We ran hybrid DFT (HSE06) on HfAl2MgN4 [P2/m] and found that its formation energy is -1.42 eV per atom. When Mo3WN4 [P3m1] is calculated with PET-OMat-S (machine-learned potential), the formation energy is -0.24 eV per atom. We ran DFT (r2SCAN) on WZr2N3 [Immm] and found that its formation energy is -1.25 eV per atom. We ran rVV10 on GaAl3TeSe2S [Pm] and found that its formation energy is -0.67 eV per atom. When WHf2VC4 [Pmmm] is calculated with mBEEF (remark: doubtful: it includes the strain energy of another functional's geometry), the formation energy is -0.49 eV per atom. We ran DFT (LDA) on NaSrP [P-62m] and found that its formation energy is -0.87 eV per atom. When CuSiAsTe [R3m] is calculated with DFT (PBEsol), the formation energy is 0.02 eV per atom. We ran hybrid DFT (HSE06) on GaPt5 [C2/m] and found that its formation energy is -0.36 eV per atom. We ran SG4 on TiZrC [R-3m] and found that its formation energy is -0.65 eV per atom. We ran RPA@r2SCAN on ZnCu2Ti [Fm-3m] and found that its formation energy is -0.16 eV per atom. We ran hybrid DFT (HSE06) on In2AlTe2S2 [Cm] and found that its formation energy is -0.51 eV per atom. We ran DFT (r2SCAN) on NaMgBO3 [P-1] and found that its formation energy is -2.59 eV per atom. We ran DFT (LDA) on AlIn3P4 [R3m] (remark: doubtful: it includes the strain energy of another functional's geometry) and found that its formation energy is -0.29 eV per atom. When KLaPbSeTe2 [Cmcm] is calculated with DFT (r2SCAN), the formation energy is -1.25 eV per atom. When Al3AgTi2 [P3m1] is calculated with hybrid DFT (HSE06), the formation energy is -0.11 eV per atom. When Rh4ScMg [F-43m] is calculated with PET-OMAD-S (machine-learned potential), the formation energy is -0.48 eV per atom. When Y3As2Bi [P-3m1] is calculated with hybrid DFT (HSE06), the formation energy is -1.57 eV per atom. We ran DFT (r2SCAN) on ScYRb2Se2S2 [P2/m] and found that its formation energy is -2.02 eV per atom. We ran RPA@r2SCAN on SnAu [Pm-3m] and found that its formation energy is 0.01 eV per atom. As measured, SnAu (P63/mmc) has a formation enthalpy of -30.5 kJ/mol (at 273 K, by metal solution calorimetry). When InZnMg [P-62m] is calculated with WC, the formation energy is -0.04 eV per atom. When PtSrSeO6 [P312] is calculated with DFT (PBEsol), the formation energy is -1.33 eV per atom. When ZnHf3 [P4/mmm] is calculated with DFT (PBEsol), the formation energy is -0.11 eV per atom. We ran hybrid DFT (HSE06) on La2AgCu [Amm2] and found that its formation energy is -0.20 eV per atom. We ran DFT (PBEsol) on Sc6AsPS4 [C2/m] and found that its formation energy is -1.86 eV per atom.